We ran PBE0 on A-type Pr2O3 (remark: 4f levels left out) and found that its calculated band gap Eg is 5.92 eV. In the lab, it shows a band gap of 3.9 eV (single crystal, optical absorption edge).

We ran BLYP on h-LuMnO3 [P6_3cm] and found that its calculated band gap Eg is 0.67 eV. Experimentally, it has a band gap of 1.1 eV (single crystal, onset of optical conductivity).

We ran HSE06+D3 on α-Bi2O3 [P21/c] and found that its calculated band gap Eg is 3.32 eV. Measurements on Bi2O3 (P21/c) find a band gap of 2.85 eV (α, monoclinic).

When green phase BaGd2CuO5 is calculated with HSEsol, the calculated band gap Eg is 3.56 eV.

When wittichenite (BiCu3S3) is calculated with PBE, the calculated band gap Eg is 0.63 eV. In experiments on it, the optical gap is 1.4 eV (direct forbidden Tauc fit, optical absorption).

We ran optB86b-vdW on calcite-type VBO3 [R-3c] and found that its calculated band gap Eg is 0.00 eV.

We ran PBE0 on monazite NdPO4 (remark: 4f levels left out) and found that its calculated band gap Eg is 8.26 eV.

When Cs2Hg3I8 [Cm] is calculated with r2SCANh, the calculated band gap Eg is 2.74 eV.

We ran PBE0 on CdSb-type ZnAs and found that its calculated band gap Eg is 1.46 eV. In experiments on it, the band gap is 0.9 eV (diffuse reflectance).

We ran HSE06 with spin-orbit coupling on defect chalcopyrite CdGa2S4 [I-4] (single point on the r2SCAN geometry) and found that its calculated band gap Eg is 3.27 eV. As measured, CdGa2S4 (I-4) has a band gap of 3.44 eV.

We ran G0W0 from PBE on BaZnOS [Cmcm] (single point on the r2SCAN geometry) and found that its calculated band gap Eg is 3.80 eV. In experiments on it, the band gap is 3.9 eV (powder, diffuse reflectance).

We ran PBE0 on LuCd4O(BO3)3 [Cm] and found that its calculated band gap Eg is 4.45 eV.